Computed values

Measurements on YTiO3 (Pnma) find a bulk modulus of 163 GPa (orthorhombic perovskite (GdFeO3 type), 295 K, synchrotron powder XRD in diamond-anvil cell). At the r²SCAN0 level, perovskite YTiO₃ (space group Pnma) shows a bulk modulus B of 200 GPa. Measurements on Mn2SiO4 (Pnma) find a bulk modulus of 128.9 GPa (300 K, adiabatic, isotropic average). At the optB86b-vdW level, Mn₂SiO₄ olivine shows a bulk modulus B of 123 GPa. According to rev-vdW-DF2, ReB₄ (space group P6₃/mmc) has a bulk modulus B of 313 GPa. Experiment gives Be4Si2O7(OH)2 (Cmc21) a bulk modulus of 70 GPa (bertrandite, single crystal, isothermal, static compression). At the PBE0 level, Be4Si2O7(OH)2 (space group Cmc21) shows a bulk modulus B of 78 GPa. According to r²SCAN+rVV10, CaB₃O₃(OH)₅·4H₂O (space group P2₁/c) has a bulk modulus B of 34 GPa. Measurements on PbSe (Fm-3m) find a bulk modulus of 47.9 GPa (rock salt, 298 K, high-pressure neutron powder diffraction). According to rVV10, rock-salt PbSe (space group Fm-3m) has a bulk modulus B of 49 GPa. Measurements on NiS (P63/mmc) find a bulk modulus of 156 GPa (NiAs type, isothermal, powder XRD). At the vdW-DF-cx level, alpha-NiS (space group P63/mmc) shows a bulk modulus B of 152 GPa. According to r²SCAN, Reuss's bound, as under hydrostatic pressure, CsH₂PO₄ (space group P2₁/m) has a bulk modulus B of 23 GPa.